First-principles data

When Tb2BC (space group C2/m) is calculated with r2SCAN, the bulk modulus is 61 GPa.

We ran AMSET (on r2SCAN's bands) on ZnBe3Te4 (space group P-43m) and found that its mobility of electrons in the cell is 271.9 cm²/(V s) and its mobility of holes in the cell is 191.2 cm²/(V s).

We ran r2SCAN+rVV10 on orthorhombic LiMgN and found that its shear modulus is 87 GPa and its Young's modulus is 205 GPa.

When ScIn(BO3)2 (space group R-3) is calculated with HSE06, the bulk modulus in HSE06 is 174.3 GPa, the shear modulus in HSE06 is 83 GPa and the Young's modulus in HSE06 is 215 GPa.

We ran r2SCAN on Y2CuSe (space group Cmcm) and found that its calculated band gap is 0.0 eV.

We ran r2SCAN+rVV10 on CuTaF6 (space group R-3) and found that its energy of formation is -2.9 eV per atom.

When Y3NiAlSe7 (space group P63) is calculated with HSE06, the calculated least direct gap is 2.41 eV.

When LaMg2Ni9 (space group R-3m) is calculated with r2SCAN, the bulk modulus is 140 GPa.

We ran r2SCAN on Ca3Sn (space group Pnma) and found that its calculated band gap is 0.0 eV.

We ran r2SCAN on Ba3Pd7B2 (space group R-3m) and found that its energy of formation is -0.5 eV per atom.

We ran r2SCAN on Mn12Ge5 (space group I4/m) and found that its energy of formation is -0.1 eV per atom.

When Mn2VGe (space group Fm-3m) is calculated with r2SCAN, the volume is 14 Å³ per atom.

When the (100) surface of CoSn3 (space group Cmce) is calculated with r2SCAN+rVV10, the surface energy is 0.7 J/m².

We ran r2SCAN+rVV10 on MgBe2Te3 (space group Cc) and found that its energy of formation is -0.6 eV per atom.

When low-temperature LaIr2Si2 is calculated with ab initio molecular dynamics (r2SCAN, at a learned potential's melting point) (remark: with its light atoms made heavier), the mean diffusion coefficient of the melt's atoms at the calculated melting point, by ab initio dynamics is 1.8 10⁻⁵ cm²/s.

When the (11-21) surface of LaRhHg (space group P-62m) is calculated with r2SCAN, the surface energy is 0.9 J/m².

Experimentally, Se (P3121) has a volume of 27.26 Å³/atom (diffraction). We ran r2SCAN+rVV10 on trigonal Se (space group P3121) and found that its volume is 27 Å³ per atom.

When FeOBr (space group Pmmn) is calculated with r2SCAN+U+rVV10, the net moment is 0.0 μB per atom.

When NiV11O18 (space group P1) is calculated with r2SCAN+U, the density is 4.98 g/cm³, the energy above competing phases is 15 meV/atom and the states at Fermi level is 0.23 per eV per atom.

When AsF5 (space group P63/mmc) is calculated with HSE06, the calculated band gap is 7.5 eV.

We ran PBEsol on LaAg2Si2 (space group I4/mmm) and found that its density is 7.15 g/cm³, its energy above competing phases is -39 meV/atom and its states at Fermi level is 0.27 per eV per atom.

When Zr4WC4 (space group I4/m) is calculated with r2SCAN, the density is 8.06 g/cm³, the energy above competing phases is 133 meV/atom, the cohesive energy is 7.56 eV/atom and the states at Fermi level is 0.38 per eV per atom.

When MgHgSi2As4 (space group I-4) is calculated with r2SCAN, the density is 5.09 g/cm³, the energy above competing phases is 17 meV/atom and the cohesive energy is 3.11 eV/atom.

When BaAl4S7 (space group Pmn21) is calculated with r2SCAN, the bulk modulus is 35 GPa.